First-principles data

Q: What does DFT-PBEsol give for Nb3MoO8 (C222) (+0.75% axial strain in the [001] direction)?
A: The average DOS within approximately ±0.4 eV of the Fermi level is 0.168 states/eV per atom, the elastic strain energy is 0.416 meV per atom and the uniaxial stress (tension positive) is 1.751 GPa.

Q: What does HSE06@PBE give for WSeTe (P63mc) (+1.5% biaxial strain in the (0001) plane, other dimensions held)?
A: The calculated smallest direct gap is 1.758 eV.

Task: estimate the DFT (LDA) result for boron nitride (Fmm2) (+2.4% axial strain in the [100] direction).
Answer: V/N 9 Å^3/atom
Experiment gives unstrained BN (F-43m) a volume of 5.91 Å³/atom (diffraction).

Task: estimate the MACE-MPA-0 (machine-learned potential) result for CaLa2FeO6 (R-3).
Answer: V/N 14 Å^3/atom

Q: What does DFT-PBEsol give for SrCuSb (P6_3/mmc) ((0001) in-plane biaxial strain of +1%)?
A: The V/N is 25 Å^3/atom.

Task: estimate the MACE-MPA-0 (machine-learned potential) result for CoNiGeSi (P2_1) ((010) in-plane biaxial strain of -1.5%).
Answer: V/N 12 Å^3/atom

Q: What does optB86b-vdW give for WTiCAl (R3m) (remark: doubtful: it includes the strain energy of another functional's geometry)?
A: The formation energy is -0.4 eV/atom.

Q: What does RPBE give for AuCu6 (R-3m)?
A: The calculated band gap is 0.0 eV.

Q: What does PET-OMat-S (machine-learned potential) give for PtNi3GeSi3 (Pm) ((010) in-plane biaxial strain of +2.4%)?
A: The elastic strain energy is 4.965 meV per atom and the mean in-plane stress σ_∥ (positive = tensile) is 2.593 GPa.

Q: What does CHGNet 0.3.0 (machine-learned potential) give for TaNbSiGe (Pmm2) (remark: doubtful: it relaxed to a cell whose proportions differ from the given one's by over 8%)?
A: The V/N is 17 Å^3/atom.

Q: What does DFT-r2SCAN give for Mg2Cd2ZnHgTe6 (C2) (+0.5% biaxial strain in the (100) plane)?
A: The V/N is 34 Å^3/atom.

Q: What does PET-OMat-S (machine-learned potential) give for Ga2AlBN4 (R3m)?
A: The VRH shear modulus G is 72.61 GPa, the aggregate Young's modulus Y (VRH) is 194.4 GPa, the C11 is 275.5 GPa, the C12 is 211.1 GPa, the C13 is 88.21 GPa and the C33 is 493.3 GPa.

Q: What does MACE-MPA-0 (machine-learned potential) give for Nb2CAs MAX phase?
A: The lowest zone-centre optic mode frequency (negative when imaginary) is 83.31 1/cm.

Q: What does CHGNet 0.3.0+D3(BJ) (machine-learned potential) give for Cd2SeS (P-4m2) (+1% axial strain in the [100] direction) (remark: without LO-TO splitting)?
A: The highest Γ-point phonon frequency is 227 1/cm.

Task: estimate the revPBE result for cubic strontium titanate (Pm-3m).
Answer: calculated smallest direct gap 2.287 eV
In the lab, it shows a smallest direct gap of 3.75 eV (cubic perovskite).

Q: What does DFT-PBE give for lanthanum tantalate (P-4m2) (in the YTaO4 lattice)?
A: The calculated band gap is 1.8 eV.

Q: What does DFT (LDA) give for ThNi2 (Fd-3m)?
A: The average DOS within approximately ±0.2 eV of the Fermi level is 0.960 states/eV per atom.

Task: estimate the r2SCAN+D3(BJ) result for GaAlP2 (P-4m2) ((100) in-plane biaxial strain of -2.4%).
Answer: directionally averaged hole effective mass (harmonic mean) 0.304 m₀

Task: estimate the DFT-PBEsol result for BaSnS2 (R-3m).
Answer: volumetric mass density 4.723 g cm⁻³, mean NN distance 3.006 Å, lattice parameter along the a axis 4.304 Å, unit-cell parameter c 21.05 Å and average of the 6 shortest interatomic distances from the Ba site 3.119 Å
As measured, BaSnS2 (orthorhombic) has a density of 4.612 g/cm³ (calculated from X-ray cell).

Task: estimate the DFT-PBE result for iron triantimonide (Im-3).
Answer: net magnetization 0.2 μB per atom

Task: estimate the DFT (LDA) result for Na3Ag2F5 (Immm) (+2% uniaxial strain along [001]).
Answer: calculated smallest direct gap 1.193 eV

Task: estimate the r2SCAN+rVV10 result for hcp Li (P63/mmc) (+2% uniaxial strain along [11-20]).
Answer: average DOS within approximately ±0.2 eV of the Fermi level 0.456 states/eV per atom, average Fermi velocity 8.420 10⁵ m/s, elastic strain energy 0.243 meV per atom and uniaxial stress (tension positive) 0.109 GPa

Task: estimate the DFT-PBEsol result for Ga4B3P7 (Cm) (+3% strain along [001], no Poisson relaxation).
Answer: calculated smallest direct gap 0.708 eV

Task: estimate the PET-OMAD-S (machine-learned potential) result for GaSc2AlN4 (P2/m).
Answer: bulk modulus K 225 GPa

Task: estimate the DFT-PBE result for YZr2Ni3Al3 (Ima2).
Answer: average DOS within approximately ±0.4 eV of the Fermi level 0.595 states/eV per atom and total energy with respect to the Amm2-ordered phase -12.64 meV per atom

Task: estimate the DFT-r2SCAN result for H2TeO3 (P1) (at 5 GPa).
Answer: V/N 10 Å^3/atom

Q: What does DFT-PBEsol give for CdCuV2O7 (C2) (remark: doubtful: the run may have ended in a false, metastable or unconverged electronic or spin state)?
A: The formation energy is -1.9 eV/atom.

Task: estimate the DFT-PBE result for cubic aluminum nitride (F-43m).
Answer: volumetric mass density 3.190 g cm⁻³, mean NN distance 1.906 Å, lattice parameter along the a axis 4.403 Å and closest interatomic contact involving aluminum 1.906 Å
As measured, it has a = 4.38 Å (zincblende, 298 K). As measured, AlN (2H, P63mc) has a density of 3.26 g/cm³.

Task: estimate the DFT-PBEsol result for lithium hexafluoromanganate(IV) (Cmmm).
Answer: calculated band gap 1.1 eV

Q: What does DFT-PBEsol give for Mg3Zn3W2N8 (Pm) ((001) in-plane biaxial strain of +1.5%)?
A: The lattice parameter along the a axis is 5.346 Å, the unit cell dimension b is 6.722 Å, the unit-cell parameter c is 5.650 Å, the volumetric mass density is 6.124 g cm⁻³, the mean NN distance is 1.944 Å and the shortest Mg–X distance (X in the first shell) is 2.062 Å.

Task: estimate the DFT-PBEsol result for Cu3TaAs2I2 (Cmm2) ((010) in-plane biaxial strain of +1.5%).
Answer: directionally averaged hole effective mass (harmonic mean) 0.418 m₀, elastic strain energy 2.358 meV per atom and mean in-plane stress σ_∥ (positive = tensile) 1.090 GPa

Q: What does SevenNet-l3i5 (machine-learned potential) give for Sn2TiTaO6 (Pmm2) ((001) in-plane biaxial strain of -1%)?
A: The elastic strain energy is 2.090 meV per atom and the mean in-plane stress σ_∥ (positive = tensile) is -2.456 GPa.